Computed values

Hf2Nb4CN5 (space group P3m1), neutral missing niobium atom (site 1 of 4), 48-atom supercell, elemental reference states by DFT (PBEsol) → formation energy E_f 4.49 eV
Mn2GeBr6 (space group C2/m) by PBEsol+DMFT → largest persistent d-electron local moment in the paramagnet 4.870 Bohr magnetons, maximum equal-time d-shell moment 4.883 Bohr magnetons
BaSn2Ge2 (space group I4/mmm) by r2SCAN meta-GGA → density of electronic states g(E) within roughly 0.4 eV on either side of the Fermi level 0.356 states/eV per atom
AuAgSn2 (001) surface (space group P21/m), 7.0-Å-thick slab by DFT (PBEsol) → surface energy per unit area 0.53 J/m²
Sr2MgRh4Ge3 (space group C222), Ga substituting for Ge (4-fold site), 1 in 9 by PET-OMat-S (machine-learned potential) → energy of substitution 0.07 eV
IrNiO4 (space group P2/c) by DFT (PBEsol) (remark: doubtful) → V/N 9.6 Å3/atom
Mg2Zn2S3Se (space group R3m), zinc-site copper (next to 4 S), 1 in every 8 substituted by r2SCAN meta-GGA → total spin moment ms of the cell 1 Bohr magnetons, largest local magnetic moment (spin contribution) 0.428 Bohr magnetons
GaAl3N2P2 (010) surface (space group Cm), 5.2-Å-thick slab by HSE06 hybrid DFT → E_vac − E_CBM 3.53 eV
SnSi5 (space group Cmc21), silicon-site gallium (site 2 of 5), 1 in every 30 substituted by DFT-LDA (remark: doubtful: it includes the strain energy of another functional's geometry) → energy of substitution 0.09 eV
La2Ir4RhGe3 (space group P-4m2) by SCAN+rVV10 → density of electronic states g(E) within roughly 0.4 eV on either side of the Fermi level 0.531 states/eV per atom
FeNi6Ge (space group P4/mmm) by DFT-LDA → density of electronic states g(E) within roughly 0.4 eV on either side of the Fermi level 0.796 states/eV per atom, spin polarization near the Fermi level -36.29 %, largest local magnetic moment (spin contribution) 3.046 Bohr magnetons
Mg6Se2STe3 (space group P31m) by r2SCAN meta-GGA → E_form -1.26 eV/atom
Bi2AsS (space group R-3m) by HSE06 hybrid DFT → theoretical energy band gap 0.00 eV
CsRbPdSe2 (space group C2/m) by PBEsol+DMFT → theoretical energy band gap 1.31 eV
HfPt2, (101)-oriented film, approximately 13 Å in thickness, {301}-oriented with respect to the parent tetragonal axes by optB86b-vdW → E_vac − EF 5.03 eV
Zr8C2SO (space group C2/m) by r2SCAN meta-GGA → average bond length from O to its 6 closest atoms 2.384 angstrom, average bond length from S to its 6 closest atoms 2.483 angstrom
IrPt (001) surface (space group I41/amd), 3.9-Å-thick slab by DFT-LDA → theoretical energy band gap 0.00 eV
O2I (space group P21/c) by r2SCAN+D3(BJ) → length of lattice vector a 7.742 angstrom, lattice parameter b 6.707 angstrom, c 8.314 angstrom; vs experimental value: a = 8.483, b = 6.696, c = 8.33 Å (diffraction, on the paper's own axes)
TiV2C (space group Cmcm), (010) surface, 8.6 Å film by DFT (PBEsol) → density of electronic states g(E) within roughly 0.2 eV on either side of the Fermi level 0.934 states/eV per atom
HfMoO4 (space group Cmmm), neutral missing molybdenum atom, 24 atoms/cell by TM (remark: doubtful: the average over energy may be far from the value at the Fermi level itself, and can even change the other way) → spin polarization near the Fermi level 62.70 %
Co2AlSi2 (10-10) surface (space group P-3m1), 6.7-Å-thick slab by r2SCAN meta-GGA → E_vac − EF 4.78 eV
Hg3Zn4Te7 (space group Cm), zinc-site cadmium (site 4 of 4), 1 in every 12 substituted by vdW-DF2 → theoretical gap between the highest occupied and lowest unoccupied levels 0.000 eV
Mn2FeGe (110) surface (space group F-43m), 6.0-Å-thick slab by DFT (PBEsol) (remark: doubtful) → E_vac − EF 4.72 eV
Co3NiSiGe (100) surface (space group Pmn21), 3.7-Å-thick slab by SOGGA → density of electronic states g(E) within roughly 0.2 eV on either side of the Fermi level 1.176 states/eV per atom, spin polarization near the Fermi level -50.80 %, largest local magnetic moment (spin contribution) 1.371 Bohr magnetons